According to DFT (r2SCAN), Hf4C3N in Pm-3m has a volume per atom of 12 Å³/atom.
At the DFT (PBE) level, Sr_La in LaYScAlO6 in R3 (1 of 4 replaced) shows an a of 5.568 Å, a c-axis lattice parameter of 13.48 Å, a mean dopant–neighbour distance over the 3 closest atoms of 2.450 Å and a relative variation of the volume per atom of 0.170 %.
According to DFT-LDA, InGaScN3 in P21 has a hole eff. mass (directional harmonic avg.) of 3.543 m0.
At the LAK level, a (100)-oriented surface of alpha-PbO2-type tin dioxide (9.5 Å thick) shows a VBM depth below vacuum of 8.3 eV. When SnO2 (rutile, P42/mnm) is measured, the ionisation energy is 8.5 eV.
At the DFT (r2SCAN) level, Sn substituting for Sb (next to 1 Ga and 3 In) in Ga2InAsSb2 in P3m1 (1 in 8) shows an average DOS within approximately ±0.4 eV of the Fermi level of 0.102 states/eV per atom.
At the optB88-vdW level, Ba3Al3SiGe2 in R32 (remark: doubtful: it includes the strain energy of another functional's geometry) shows a mixing enthalpy with respect to P-6m2 BaAlGe and P-6m2 BaAlSi of -0.120 meV/atom.
According to DFT-LDA, the (100) surface of Cd4ZnTe5 in Imm2 (4.6 Å film) (remark: doubtful: it includes the strain energy of another functional's geometry) has a surface energy γ of 0.4 J/m^2.
According to DFT (PBE), a (110)-oriented surface of galena (lead sulfide) (8.3 Å thick) has a VBM depth below vacuum of 4.5 eV. In experiments on PbS (Fm-3m), the ionisation energy is 5 eV (photoemission threshold).
At the rVV10 level, NiGaS2Br2 in Pmm2 shows an a of 3.512 Å, a lattice constant b of 5.000 Å, a c-axis lattice parameter of 7.533 Å, a crystal density of 4.423 g cm⁻³, an average nearest-neighbour interatomic distance of 2.404 Å and an average interlayer distance d of 7.534 Å.
At the DFT (r2SCAN) level, ordered Al0.5In0.25Ga0.25Se in I222 shows an average nearest-neighbor distance around Al (CN = 4) of 2.815 Å.
According to BLYP, V_Zr^0 in monoclinic zirconia (Zr-rich case, periodic cell with 24 atoms) (remark: doubtful: it includes the strain energy of another functional's geometry) has a formation enthalpy of 16.4 eV.
At the PET-OMAD-S (machine-learned potential) level, Sr3Zn6Sb5As in P31m shows a volume per atom of 26 Å³/atom.